Computed values

Ta5Fe (P4/mmm), +2.4% biaxial strain in the (100) plane, other dimensions held; EAM (force field); lowest optical phonon frequency at Γ (imaginary shown as negative) 63.93 cm⁻¹
Sn2TiSe6 (R-3); LDA (remark: doubtful: it relaxed to a cell whose proportions differ from the given one's by over 8%); lowest optical phonon frequency at Γ (imaginary shown as negative) 44.06 cm⁻¹
Cs2K3LiF6 (C2); r²SCAN; lowest optical phonon frequency at Γ (imaginary shown as negative) -124.5 cm⁻¹; mean clamped-ion dielectric constant 2.074; mean long-wavelength refractive index 1.440
Mg4IrCu3 (P4/mmm); PET-MAD-S 1.6 (machine-learned potential); lowest optical phonon frequency at Γ (imaginary shown as negative) 19.78 cm⁻¹
Ag2PbGeCl6 (R3); PBEsol; lowest optical phonon frequency at Γ (imaginary shown as negative) 29.51 cm⁻¹; mean clamped-ion dielectric constant 4.776; mean long-wavelength refractive index 2.185
2H-TaSe2 (P63/mmc), -1.6% uniaxial strain along [1-100]; HSE06+D3(BJ); lowest optical phonon frequency at Γ (imaginary shown as negative) 20.95 cm⁻¹
GaInNAs (Pmn21), -2% (001) biaxial strain; PBEsol; lowest optical phonon frequency at Γ (imaginary shown as negative) 64.89 cm⁻¹
YAlO3 perovskite, -2.4% (001) biaxial strain; r²SCAN; lowest optical phonon frequency at Γ (imaginary shown as negative) 132.8 cm⁻¹; mean clamped-ion dielectric constant 3.874; mean long-wavelength refractive index 1.968; vs observed: unstrained YAlO3 (Pnma): refractive index = 1.95; unstrained YAlO3 (orthorhombic distorted perovskite (Pbnm), Pnma): electronic permittivity = 3.7 (single crystal, along c, 300 K, spectroscopic ellipsometry)